Calculated properties

CsFeO₂ (I4̄2d, no. 122)
functional: r2SCAN+U fit to orders, Monte Carlo
T_N from exchange constants fitted to spin-configuration energies: 846 K

HeCoF₃ (I4/mcm, no. 140)
functional: r2SCAN+U fit to orders, Monte Carlo
T_N from exchange constants fitted to spin-configuration energies: 542 K

NaFeO2 (Pna21), transition: Néel
functional: r2SCAN+U fit to orders, Monte Carlo
T_N from exchange constants fitted to spin-configuration energies: 708 K
experiment: Néel temperature = 723 K (β, weak ferromagnetism sets in at same temperature)

FeGe₂S₅ (C222₁, no. 20), transition: Néel
functional: r2SCAN fit to orders, Monte Carlo
T_N from exchange constants fitted to spin-configuration energies: 272 K

brownmillerite Ca₂MnFeO₅, transition: Néel
functional: r2SCAN+U fit to orders, Monte Carlo
T_N from exchange constants fitted to spin-configuration energies: 306 K
experiment: Néel temperature = 407 K (brownmillerite, approximate; short-range order persists to 500 K)

FeV₂SbO₈ (Cmmm, no. 65), transition: Néel
functional: r2SCAN+U fit to orders, Monte Carlo
T_N from exchange constants fitted to spin-configuration energies: 140 K

Ni₃Se₂S (P6₃/mmc, no. 194), transition: Néel
functional: r2SCAN fit to orders, Monte Carlo
T_N from exchange constants fitted to spin-configuration energies: 958 K

SrCaTc2O6 (Pmc21), transition: Néel
functional: r2SCAN fit to orders, Monte Carlo
T_N from exchange constants fitted to spin-configuration energies: 741 K

BaNi₂F₆ (Fm3̄m, no. 225), transition: Néel
functional: r2SCAN fit to orders, Monte Carlo
T_N from exchange constants fitted to spin-configuration energies: 315 K

Mg₂MnAs₂ (Ibam, no. 72), transition: Néel
functional: r2SCAN fit to orders, Monte Carlo
T_N from exchange constants fitted to spin-configuration energies: 514 K

CoI6 (P42/n), transition: Néel
functional: r2SCAN+U fit to orders, Monte Carlo
T_N from exchange constants fitted to spin-configuration energies: 1 K

molybdenum(III) fluoride (Pm3̄m, no. 221), transition: Néel
functional: r2SCAN+U fit to orders, Monte Carlo
T_N from exchange constants fitted to spin-configuration energies: 255 K
experiment: MoF3 (R-3c): Néel temperature = 185 K

barium manganese tetrafluoride (Cmc2₁, no. 36)
functional: r2SCAN+U fit to orders, Monte Carlo
T_N from exchange constants fitted to spin-configuration energies: 23 K
experiment: Néel temperature = 26 K

ordered W₀.₅Mo₀.₅F₃ (P4/mmm, no. 123), transition: Néel
functional: r2SCAN+U fit to orders, Monte Carlo
T_N from exchange constants fitted to spin-configuration energies: 295 K

KMn₂CuAs₂ (I4₁md, no. 109), transition: Néel
functional: r2SCAN fit to orders, Monte Carlo
T_N from exchange constants fitted to spin-configuration energies: 519 K

Tl₂MnPdF₆ (P4/mmm, no. 123)
functional: r2SCAN+U fit to orders, Monte Carlo
T_N from exchange constants fitted to spin-configuration energies: 575 K

TiVCl₄ (P2/c, no. 13), transition: Néel
functional: r2SCAN+U+rVV10 fit to orders, Monte Carlo
T_N from exchange constants fitted to spin-configuration energies: 241 K

Sr₂Mn₂BiAs₃ (Imm2, no. 44), transition: Néel
functional: r2SCAN fit to orders, Monte Carlo
T_N from exchange constants fitted to spin-configuration energies: 273 K

ReBr₂Cl₂ (Fdd2, no. 43), transition: Néel
functional: r2SCAN+rVV10 fit to orders, Monte Carlo
T_N from exchange constants fitted to spin-configuration energies: 53 K

HgFeF₅ (Immm, no. 71)
functional: r2SCAN+U fit to orders, Monte Carlo
T_N from exchange constants fitted to spin-configuration energies: 39 K

LiCoF₄ (Pnc2, no. 30), transition: Néel
functional: r2SCAN+U fit to orders, Monte Carlo
T_N from exchange constants fitted to spin-configuration energies: 103 K
experiment: LiCoF4 (P21/c): Néel temperature = 150 K (by neutron diffraction, on a powder)

TlFeF₃ (Cmmm, no. 65)
functional: r2SCAN+U fit to orders, Monte Carlo
T_N from exchange constants fitted to spin-configuration energies: 92 K
experiment: TlFeF3 (Pm-3m): Néel temperature = 100 K

He₂CoFeF₆ (P4/mmm, no. 123)
functional: r2SCAN+U fit to orders, Monte Carlo
T_N from exchange constants fitted to spin-configuration energies: 540 K

K₂OsTaO₆ (Fm3̄m, no. 225), transition: Néel
functional: r2SCAN fit to orders, Monte Carlo
T_N from exchange constants fitted to spin-configuration energies: 150 K

manganese dichloride (P4₂/mnm, no. 136), transition: Néel
functional: r2SCAN+U fit to orders, Monte Carlo
T_N from exchange constants fitted to spin-configuration energies: 93 K
experiment: MnCl2 (R-3m): Néel temperature = 2 K (complex magnetic order)

Rb₂HgNiF₆ (Fm3̄m, no. 225), transition: Néel
functional: r2SCAN+U fit to orders, Monte Carlo
T_N from exchange constants fitted to spin-configuration energies: 11 K

RbCr₂Cl₅ (Cmmm, no. 65), transition: Néel
functional: r2SCAN+U+rVV10 fit to orders, Monte Carlo
T_N from exchange constants fitted to spin-configuration energies: 111 K

Rb₂MnPdF₆ (P4/mmm, no. 123)
functional: r2SCAN+U fit to orders, Monte Carlo
T_N from exchange constants fitted to spin-configuration energies: 492 K

Ba₂MnTeO₆ (Fm3̄m, no. 225), transition: Néel
functional: r2SCAN+U fit to orders, Monte Carlo
T_N from exchange constants fitted to spin-configuration energies: 26 K
experiment: Néel temperature = 20 K

perovskite potassium vanadium trifluoride, transition: Néel
functional: r2SCAN+U fit to orders, Monte Carlo
T_N from exchange constants fitted to spin-configuration energies: 101 K
experiment: Néel temperature = 120 K (perovskite)

RbCoO₂ (Pna2₁, no. 33), transition: Néel
functional: r2SCAN+U fit to orders, Monte Carlo
T_N from exchange constants fitted to spin-configuration energies: 647 K

RbCoF₄ (P4/mbm, no. 127)
functional: r2SCAN+U fit to orders, Monte Carlo
T_N from exchange constants fitted to spin-configuration energies: 194 K